First-principles data

Calculations on 1T-HfSe2 (P-3m1) with LDA yield a volume of 23 Å³ per atom.

Calculations on TaNbP2 (Imm2) (+4.5% uniaxial strain along [010]) with LDA yield a volume of 16 Å³ per atom.

As measured, AgZn (Pm-3m) has a volume of 15.72 Å³/atom (diffraction). With r2SCAN, we obtain for AgZn (P4/mmm) a volume of 16 Å³ per atom.

With r2SCAN, we obtain for ordered Ru<sub>2</sub>Sb<sub>0.5</sub>P<sub>0.5</sub> (P4mm) a volume of 15 Å³ per atom.

In experiments on ZnS (F-43m) at ambient pressure, the volume is 19.78 Å³/atom (diffraction). Calculations on zinc blende ZnS (F-43m) (at 3 GPa) with PBE yield a volume of 19 Å³ per atom.

With r2SCAN, we obtain for CuPt-ordered In<sub>0.5</sub>Al<sub>0.5</sub>P (R3m) a volume of 23 Å³ per atom.

With rev-vdW-DF2, we obtain for WReS<sub>4</sub> (P-6m2) a volume of 18 Å³ per atom.

With PBEsol, we obtain for Mn<sub>9</sub>InGa<sub>2</sub> (P-62m) (remark: doubtful) a volume of 12 Å³ per atom.